| Compound | Space group | Case | experiment | Functional | Remark | Result |
|---|---|---|---|---|---|---|
| GeSb2S2Te2 | R3m | Cu-for-Ge substitution, 1 in 4 | - | PET-OMAD-S (machine-learned potential) | doubtful: it includes the strain energy of another functional's geometry | substitution energy 0.7 eV |
| Nb2AsP | Imm2 | - | - | WC+SOC | doubtful | density of states within about 0.2 eV of the Fermi level 0.172 states/eV per atom; mean Fermi velocity 3.079 10⁵ m/s |
| zirconium niobium nitride (Zr4NbN5) | C2/m | - | - | r2SCAN | - | energy of formation -1.8 eV/atom |
| magnesium cadmium zinc telluride (MgCd2ZnTe4) | Cm | - | - | PBE | - | transverse speed of sound in a polycrystal 1.708 km/s; elastic Debye temperature 175.8 K |
| Ga2SeS | P-3m1 | neutral Ga vacancy (next to 1 Ga and 3 Se), 32-atom cell | - | PBE+D4 | doubtful: the moment doesn't fit the electron count, so bands are partly filled on this k-mesh | calculated gap between filled and empty levels 0.000 eV |
| Mg-Pb compound MgPb3 | P-6m2 | - | - | optB88-vdW | - | density of states within about 0.2 eV of the Fermi level 0.482 states/eV per atom; mean Fermi velocity 10.81 10⁵ m/s |
| Cu-Zn compound Cu4Zn | I4/m | Au-for-Zn substitution, 25% Au | - | PBE | - | lattice constant a 5.842 Å; lattice constant c 3.697 Å; mean distance from the doped site to its 12 nearest neighbours 2.654 Å; change in volume per atom 1.788 % |
| Ni2Pt6GeSi3 | Pm | - | - | PBE | doubtful: the cell and its end members may not have kept one structure | energy of mixing from Ni8GeSi3 and Pt8GeSi3 in the Pm structure 11.08 meV/atom |
| Si3C | - | film with its surfaces parallel to the (11-20) planes, about 8 Å thick, with Sn for the outermost Si | - | revPBE | - | density of states within about 0.2 eV of the Fermi level 0.259 states/eV per atom |
| InPS4 | C2 | As-for-S substitution (site 1 of 2), under +0.75% of biaxial strain in the (100) plane, 25% As | - | PBEsol | - | net spin moment of the cell 0.942 μB; largest spin moment on one atom 0.254 μB |
| galena (PbS) | Fm-3m | (001) surface, 11.8 Å film | PbS (Fm-3m): ionisation energy = 5 eV (photoemission threshold) | LAK | - | ionization energy 4.6 eV |
| Zn(001) surface | Fm-3m | 5.8 Å film | - | PBE | doubtful: the k-mesh, or the interpolation on it, may be too coarse | density of states within about 0.2 eV of the Fermi level 0.389 states/eV per atom |
| orthorhombic SnSe | Pnma | two-dimensional (2D) nanosheet, 4 layers | SnSe (orthorhombic (GeS-type, Pnma)): electron affinity = 4.03 eV ((100) face, photoemission plus optical absorption) | HSE06@PBE | doubtful: the step to a band edge, which was taken from another method's bands, may not hold here | electron affinity 3.4 eV |
| In3GaAl3As7 | Cm | S substituting for As (site 3 of 7), 1 in 21 | - | PBE+D3(BJ) | doubtful: it includes the strain energy of another functional's geometry | substitution energy -0.2 eV |
| C14 Laves phase MgZn2 | - | Sc-for-Mg substitution, 1 in 12 | - | PBEsol | - | lattice constant a 5.137 Å; lattice constant c 8.346 Å; mean distance from the doped site to its 16 nearest neighbours 3.021 Å; change in volume per atom 0.104 % |
| HfO2 | Pca21 | neutral O vacancy (4-fold site), 24-atom cell, O-rich | - | PBE | doubtful: it includes the strain energy of another functional's geometry | defect formation energy 6.2 eV |
| Cd3SeS2 | Cmc2_1 | - | - | PBEsol | - | volume 26 Å³/atom |
| 4H hexagonal Ag(10-10) surface | - | 10.2 Å film | - | SCC-DFTB (tight binding) | - | density of states within about 0.2 eV of the Fermi level 0.394 states/eV per atom |
| SnSi2GeO8 | Pm | - | - | revTPSS | - | hole mass (harmonic mean over directions) 1.405 m_e |
| Ga-Al-Bi compound Ga2AlBi3 | P3m1 | neutral Al vacancy, 24-atom cell, from the pure elements | - | PBEsol | doubtful: it includes the strain energy of another functional's geometry | defect formation energy 1.4 eV |
| hexagonal graphite (C) | - | neutral C vacancy (site 2 of 2), 36-atom cell | - | RPBE | doubtful: the moment doesn't fit the electron count, so bands are partly filled on this k-mesh | net spin moment of the cell 0.864 μB; largest spin moment on one atom 0.096 μB |
| AlBAs2 | R3m | (11-20) surface, 9.3 Å film | - | PBE | - | ionization energy 4.9 eV |
| TiMoSi4 | P2/c | (001) surface, 8.9 Å film | - | PBEsol | - | work function 4.8 eV |
| Zr-Al compound ZrAl3 | C2/m | Ta-for-Zr substitution, 1 in 8 | - | PBEsol | - | substitution energy 1.1 eV |
| InGa3P2As2 | P1 | - | - | HSE03 | - | calculated band gap 1.5 eV |
| Sn4SeS3 | Pm-3m | - | - | PET-OMat-S (machine-learned potential) | - | highest zone-centre vibration of the computed cell 104.5 cm⁻¹ |
| Ta2NbCN2 | Amm2 | - | - | PET-MAD-S 1.6 (machine-learned potential) | - | volume 12 Å³/atom |
| lithium phosphide (LiP5) | Pna2_1 | - | - | PBEsol | doubtful: it includes the strain energy of another functional's geometry | energy of formation -0.2 eV/atom |
| InGaMgO4 | R3m | (11-20) surface, 5.0 Å film | - | LDA | - | electron affinity 4.4 eV |
| GeSiCSn | P3m1 | neutral native Si interstitial, 32-atom cell, from the pure elements | - | MACE-MPA-0 (machine-learned potential) | - | defect formation energy 3.0 eV |
| BaLa2HfO6 | - | (001) film, about 9 Å thick (on the ordered crystal's own axes), with Y for the outermost La | - | r2SCAN+rVV10 | - | electron affinity 1.3 eV |
| indium gallium scandium nitride (In2Ga3ScN6) | Pm | - | - | HSE06 | - | calculated band gap 1.7 eV |